Q: What does hybrid DFT (HSE06) give for Mn₅O₈ in C2/m, No. 12?
A: The maximum local magnetic moment is 4.13 μB, the μ0M is 0.00 T and the lowest energy among non-FM spin configurations, referenced to FM is -17 meV per magnetic atom.
As measured, it has an ordered moment of 3.8 μB (for Mn, 9 K, neutron powder diffraction).

Q: What does r2SCAN+rVV10 give for CuSnOF₇ in C2/m, No. 12?
A: The density is 3.98 g/cm³, the energy above the convex hull of competing phases is 35 meV/atom, the E_coh per atom is 3.65 eV per atom and the total DOS at the Fermi energy is 0.57 per eV per atom.

Q: What does DFT (r2SCAN) give for GdAl₂₂O₃₄ in P1̄, No. 2?
A: The shear modulus of elasticity is 74 GPa and the Young's modulus of elasticity is 193 GPa.

Q: What does DFT (r2SCAN) give for the (10-11) surface of Sc3Ru4Zn5 in P-3m1?
A: The surface energy σ is 1.6 J/m^2.